DFT results

Calculations on monoclinic CuAgCo2 (space group P2/m) with PBEsol yield a heat of formation of 0.3 eV/atom.
Calculations on trigonal GeSSe (space group P3m1) with PBE+D3 yield a Hill shear modulus of 21.81 GPa, a Hill-averaged Young's modulus of 54.70 GPa, an elastic modulus C11 of 130.5 GPa, an elastic modulus C12 of 36.96 GPa, an elastic modulus C13 of 13.85 GPa and an elastic modulus C33 of 30.70 GPa.
With PBEsol, we obtain for InGaPSb (space group Pmm2) a cell volume per atom of 27 Å^3/atom.
Calculations on tetragonal Mo2Ti (space group I4/mmm) with PBE yield a heat of formation of -0.2 eV/atom.
Calculations on an atomically thin sheet of ordered Hf0.5Zr0.5NBr with LDA yield a lattice parameter a of 3.570 angstrom, an average distance from each atom to its closest neighbor of 2.348 angstrom, a distance between the outermost atomic planes of 6.452 angstrom, a shortest bond length from Br to its first coordination sphere of 2.830 angstrom and a d_max from Br to its first coordination shell of 3.152 angstrom.
Calculations on beta1-AlCu3 with EAM (force field) yield a Hill shear modulus of 24.50 GPa, a Hill-averaged Young's modulus of 68.75 GPa, an elastic modulus C11 of 122.3 GPa, an elastic modulus C12 of 116.8 GPa, an elastic modulus C44 of 68.95 GPa and a ν_VRH of 0.403. Experimentally, AlCu3 (bcc, Im-3m) has a Young's modulus of 81.4 GPa (polycrystal, 873 K).
Calculations on orthorhombic V6HfSc3Si6 (space group Amm2) with PBE yield a cell volume per atom of 15 Å^3/atom.
With PET-OMAD-S+D3(BJ) (machine-learned potential), we obtain for rhombohedral ordered Sc0.4Ga0.4Al0.2N (space group R3m) a Hill shear modulus of 156.1 GPa, a Hill-averaged Young's modulus of 381.6 GPa, an elastic modulus C11 of 456.7 GPa, an elastic modulus C12 of 126.3 GPa, an elastic modulus C13 of 101.0 GPa and an elastic modulus C33 of 492.5 GPa.
With HSE06@PBE, we obtain for monoclinic silicon(IV) oxide (space group C2) a calculated minimum direct energy gap of 7.488 eV. Experimentally, SiO2 (P42/mnm) has an optical gap of 8.75 eV (single crystal, 290 K, optical absorption threshold).
Calculations on monoclinic Cu7InO4 (space group C2/m) with HSE03 yield a calculated band gap Eg of 1.2 eV.
Calculations on tetragonal Cu2CaO4 (space group I4_1/a) ((001)-plane biaxial strain: -3%) with PBEsol yield a me* of 2.48 m_0.
Calculations on ScNiBi (space group F-43m) (on the lattice of ScNiSb) with LDA yield a Hill shear modulus of 76.43 GPa, a Hill-averaged Young's modulus of 197.0 GPa, an elastic modulus C11 of 269.3 GPa, an elastic modulus C12 of 98.16 GPa and an elastic modulus C44 of 70.88 GPa.
Calculations on PbCd3S4 (space group R3m) with r2SCAN yield a heat of formation of -0.7 eV/atom.
Calculations on monoclinic Bi2Sn2Li3 (space group C2/m) with PBE (remark: doubtful: it includes the strain energy of another functional's geometry) yield a heat of formation of -0.2 eV/atom.
Calculations on KLiS (space group P63/mmc) with r²SCANh yield a calculated minimum direct energy gap of 4.098 eV.
Calculations on monoclinic BiAsSb6Se12 (space group Pm) (+1% biaxial strain in (001), no Poisson relaxation) with PBE+D3(BJ) yield an E_strain of 1.814 meV per atom and an average in-plane stress (σxx + σyy)/2 (tensile > 0) of 1.121 GPa.
Calculations on tetragonal FeMnCaP2 (space group I-4m2) with PET-OMat-S (machine-learned potential) yield a heat of formation of -0.8 eV/atom.
With r2SCAN, we obtain for trigonal SnSi5C6 (space group P3m1) ((10-10)-plane biaxial strain: +0.75%) a calculated band gap Eg of 1.1 eV.
Calculations on zinc-blende Si0.5Ge0.5 (at 3 gigapascals) with GFN1-xTB (tight binding) (remark: without LO-TO splitting) yield a top zone-centre optical mode of 355 1/cm. As measured, Si0.5Ge0.5 (diamond-type random alloy, Fd-3m) has a highest zone-centre phonon of 490 cm⁻¹ (film, 300 K, Raman scattering).
Calculations on monoclinic VTiO4 (space group P2_1/c) ((001)-plane biaxial strain: +1%) with MACE-MPA-0 (machine-learned potential) yield an E_strain of 1.981 meV per atom and an average in-plane stress (σxx + σyy)/2 (tensile > 0) of 2.897 GPa.
Calculations on rutile hafnium dioxide with PBE yield a bulk modulus K of 213 GPa. Experiment gives HfO2 (PbCl2 type, Pnma) a bulk modulus of 340 GPa.
With r2SCAN, we obtain for monoclinic B4N3As (space group Cm) a calculated density of 4.315 g cm⁻³, an average distance from each atom to its closest neighbor of 1.636 angstrom, a lattice parameter a of 9.234 angstrom, a lattice parameter b of 2.777 angstrom, a cell length c of 4.887 angstrom and a lattice angle β of the conventional cell of 100.4 degrees.
With LDA, we obtain for CrNbO4 (space group I-4m2) (+3% biaxial strain in the (001) plane, other dimensions held) a magnetic moment of 0.5 μB per atom.
Calculations on Zn5S3Te2 (space group C2) (+3% uniaxial strain along [010], other dimensions held) with PBEsol yield a hole effective mass (harmonic mean over directions) of 0.286 m_0, an E_strain of 5.478 meV per atom and a σ_uniaxial (tensile > 0) of 2.588 GPa.
With HSEsol, we obtain for an atomically thin sheet of TiPbCl3I3 (both in-plane lattice constants changed by -1.6%) an EA of 4.8 eV.
With PBE, we obtain for MgCd2Se3 (space group Imm2) a calculated minimum direct energy gap of 1.230 eV.
With r2SCAN, we obtain for tetragonal ordered Si0.25Ge0.75 (space group P-4m2) a cell volume per atom of 22 Å^3/atom.
Calculations on orthorhombic InCuAu (space group Cmcm) with LDA yield a density of states N(E) averaged over approximately EF ± 0.2 eV of 0.279 states/eV per atom.
Calculations on monoclinic ordered Hf0.25Ti0.75O2 (space group P2/m) (-1.5% biaxial strain in (100), no Poisson relaxation) with PBE+U (remark: doubtful) yield a me* of 0.80 m_0.
With AM05, we obtain for tetragonal Ru2HfY (space group P4/mmm) a density of states N(E) averaged over approximately EF ± 0.2 eV of 0.393 states/eV per atom and a ⟨vF⟩ of 7.055 10⁵ m/s.
Calculations on trigonal Ga2InLuO6 (space group P-3m1) with SevenNet-0+D3(BJ) (machine-learned potential) yield a Hill shear modulus of 68.16 GPa, a Hill-averaged Young's modulus of 180.5 GPa, an elastic modulus C11 of 249.6 GPa, an elastic modulus C12 of 134.6 GPa, an elastic modulus C13 of 131.4 GPa and an elastic modulus C33 of 245.2 GPa.
With PBEsol, we obtain for orthorhombic CoFeB2 (space group Pmn2_1) (+3% biaxial strain in (001), no Poisson relaxation) a calculated band gap Eg of 0.0 eV.